First-principles data

Formula; Symmetry; Case; observed; Method; Remark; Result
orthorhombic Co2AlO4; Imma; V_O⁰ defect (next to 2 Al and 2 Co), 28-atom cell; -; DFT (PBE); -; "average outward movement of the atoms coordinating the defect site -0.006 Å; max. displacement of host atoms 0.165 Å"
Ta3SeS5; -; sheet; -; DFT (PBEsol); -; work function 5.84 eV
WZ aluminum arsenide(11-20) surface; -; 10.0 Å film; -; DFT (PBEsol); -; surface formation energy 0.73 J/m^2
alpha-bismuth selenide; -; sheet, 2 layers; -; r²SCAN+D3(BJ); -; cleavage energy E_cl 0.32 J/m^2
trigonal HgZn2SeTe2; P3m1; -; -; DFT (PBEsol); -; computed band-gap energy 0.00 eV
In2GaAlN4; P21; neutral N vacancy (next to 1 Ga and 3 In), 32-atom cell, from the pure elements; -; PBE+D3; doubtful: it includes the strain energy of another functional's geometry; formation energy 1.76 eV
CdPbSTe; R3m; (11-20) surface, 8.4 Å film; -; HSE06@PBE; -; VBM depth below vacuum 5.29 eV
rhombohedral IrCo(11-20) surface; R-3m; 6.5 Å film; -; DFT-LDA; -; work function 4.99 eV
GdInN2; R-3m; neutral N vacancy, 28-atom cell; -; DFT (PBE); -; "average outward movement of the atoms coordinating the defect site 0.024 Å; max. displacement of host atoms 0.075 Å"
C14 Laves phase KAu2; -; -; a = 5.623, c = 9.791 Å (diffraction); DFT (PBE); -; "unit-cell edge length a 5.767 Å; unit-cell edge length c 9.850 Å; crystallographic density D_x 10.14 g/cm^3; mean nearest-neighbour distance 3.060 Å; average distance from K to its 16 nearest neighbors 3.471 Å"
tetragonal BaTi2Sb2S; P4/mmm; V_Ba⁰ defect, 24-atom cell; -; DFT (PBEsol); -; "average outward movement of the atoms coordinating the defect site -0.090 Å; max. displacement of host atoms 0.876 Å"
FeB-type titanium monosilicide(001) surface; Pnma; 5.0 Å film; -; DFT (PBEsol); -; "mean nearest-neighbour distance 2.455 Å; vertical distance between the film's topmost and bottommost nuclei 4.309 Å; shortest interatomic distance 2.373 Å"